Calculated properties

[PBEsol] wurtzite CdSe [P63mc]: bulk modulus = 52 GPa [experimental value: bulk modulus = 53 GPa (wurtzite)]
[r2SCAN] Hf1 Pd1 Si1 [F-43m]: mean electron effective mass = 0.68 electron masses
[PBEsol] Mo1 N1 Ti1 [I-4m2]: resistivity at 300 K = 51.2 μΩ cm
[PBE] Al3 Pt2 [P-3m1]: density of states within about 0.2 eV of the Fermi level = 0.173 states/eV per atom
[r2SCAN] antifluorite sodium oxide: calculated smallest direct gap = 2.688 eV
[GW (G0W0@PBEsol)] cubic boron arsenide [F-43m]: calculated smallest direct gap = 4.085 eV [experimental value: smallest direct gap = 4.12 eV (zinc blende, 300 K, spectroscopic ellipsometry)]
[RPBE] rock-salt hafnium carbide [Fm-3m]: density of states within about 0.4 eV of the Fermi level = 0.148 states/eV per atom, Drude plasma energy (mean over directions) = 3.563 eV, resistivity times mean free path, ρλ (mean over directions) = 27.27 10⁻¹⁶ Ω m²
[PBEsol] Li2 O2 Pd1 [Immm], uniaxial [010] strain of -2.25%: lattice constant a = 3.002 Å, lattice constant b = 3.680 Å, lattice constant c = 9.172 Å, density = 4.991 g/cm³, mean distance to the nearest neighbour = 1.921 Å, shortest distance from O to its first shell of neighbours = 1.893 Å [experimental value: Li2 O2 Pd1 (Immm): a = 2.975, b = 3.74, c = 9.354 Å (diffraction, on the paper's own axes); unstrained Li2 O2 Pd1 (Li2CuO2 type, Immm): density = 4.85 g/cm³ (single crystal, X-ray density, single-crystal X-ray diffraction)]